DFT results

We ran rigid-ion Morse (force field) on GeSiO4 in P21/c and found that its V/N is 8.9 Å³/atom. We ran MACE-MPA-0 (machine-learned potential) on Ta3Nb2C5 in Cm and found that its V/N is 11.7 Å³/atom. When normal spinel Mg2SnO4 in Fd-3m is calculated with MACE-MPA-0 (machine-learned potential), the V/N is 11.6 Å³/atom. When Sb2S3 (Pnma) is measured, the volume is 24.41 Å³/atom (diffraction). We ran PBE+D3(BJ) on monoclinic Sb$_2$S$_3$ (antimony trisulfide) in C2/m, #12 and found that its V/N is 23.8 Å³/atom. When orthorhombic AsIn$_4$P$_3$ in Amm2, #38 is calculated with vdW-DF-cx, the V/N is 26.9 Å³/atom. Measurements on AgCl (Fm-3m) find a volume of 21.33 Å³/atom (diffraction). When rock-salt AgCl in Fm-3m is calculated with PET-MAD-S 1.6 (machine-learned potential), the V/N is 21.5 Å³/atom. Experimentally, LiNbO3 (R3c) has a volume of 10.63 Å³/atom (293 K, diffraction). We ran PET-OMat-S+D3(BJ) (machine-learned potential) on ferroelectric LiNbO3 in R3c and found that its V/N is 10.7 Å³/atom. When monoclinic Ge$_3$Sn$_2$ in C2/m, #12 is calculated with PBE, the V/N is 28.7 Å³/atom. When orthorhombic CNNbTa in Pmm2, #25 is calculated with PET-OMat-S (machine-learned potential), the V/N is 11.2 Å³/atom. We ran PBEsol on TiTaRu2 in P4/mmm and found that its V/N is 14.8 Å³/atom. When L12 AlNi$_3$ is calculated with MACE-MPA-0 (machine-learned potential), the V/N is 11.3 Å³/atom. Measurements on Se (P21/c) find a volume of 28.47 Å³/atom (173 K, diffraction). When Se in C2 is calculated with PET-OMat-S+D3(BJ) (machine-learned potential), the V/N is 25.3 Å³/atom. When PdGe (Pnma) is measured, the volume is 15.75 Å³/atom (diffraction). When MnP-type PdGe in Pnma is calculated with PBEsol, the V/N is 15.8 Å³/atom. We ran PBE on monoclinic ClH$_3$Li$_4$O$_3$ in P2$_1$/m, #11 and found that its V/N is 11.4 Å³/atom. Experiment gives CdSe (P63mc) a volume of 28.05 Å³/atom (diffraction). We ran r2SCAN+D4 on CdSe in P4/nmm and found that its V/N is 25.1 Å³/atom. We ran EAM (force field) on orthorhombic CoCuNi in Imm2, #44 and found that its V/N is 11.3 Å³/atom. We ran PBEsol on HfZr2N3 in P-3m1 and found that its V/N is 11.6 Å³/atom. When monoclinic Ge$_5$Mg$_2$O$_8$Sn in Pm, #6 is calculated with PBEsol, the V/N is 13.4 Å³/atom. When trigonal Al$_2$AsGaP$_2$ in P3m1, #156 is calculated with PBE, the V/N is 21.7 Å³/atom. In the lab, BaCl2 (Fm-3m) shows a volume of 32.95 Å³/atom (diffraction). We ran PET-MAD-S 1.6 (machine-learned potential) on cubic barium chloride in Fm$\bar{3}$m, #225 and found that its V/N is 32.9 Å³/atom. In the lab, Ba2ZnWO6 (Fm-3m) shows a volume of 13.37 Å³/atom (diffraction). We ran r²SCAN on cubic Ba$_2$ZnWO$_6$ (barium zinc tungstate) in Fm$\bar{3}$m, #225 and found that its V/N is 13.5 Å³/atom. When Si4Ge3C in P-43m is calculated with GFN1-xTB (tight binding), the V/N is 19.5 Å³/atom. We ran LDA on rhombohedral Cd$_5$STe$_4$ in R3m, #160 and found that its V/N is 31.2 Å³/atom. We ran LDA on monoclinic HfSe$_3$TeZr in Pm, #6 and found that its V/N is 24.9 Å³/atom. We ran PBE on orthorhombic Al$_5$GaNb$_2$ in C222, #21 and found that its V/N is 15.9 Å³/atom. When cubic Co$_4$Cu$_7$Si in P$\bar{4}$3m, #215 is calculated with MACE-MPA-0 (machine-learned potential), the V/N is 14.2 Å³/atom. Measurements on TiO2 (P42/mnm) find a volume of 10.40 Å³/atom (diffraction). When titanium dioxide(B) in C2/m, #12 is calculated with r²SCAN, the V/N is 11.9 Å³/atom. Experiment gives BaClF (P4/nmm) a volume of 23.56 Å³/atom (diffraction). When matlockite-type BaClF is calculated with PBE, the V/N is 23.9 Å³/atom. When orthorhombic BiGa$_4$Sb$_3$ in Pmm2, #25 is calculated with PBEsol, the V/N is 29.3 Å³/atom. We ran SevenNet-0 (machine-learned potential) on Ta2VC3 in Immm and found that its V/N is 10.6 Å³/atom. We ran r²SCAN on orthorhombic MoO$_9$W$_2$ in Cmmm, #65 and found that its V/N is 14.9 Å³/atom. When rhombohedral In$_3$O$_6$Sc in R3, #146 is calculated with optB88-vdW, the V/N is 13.0 Å³/atom.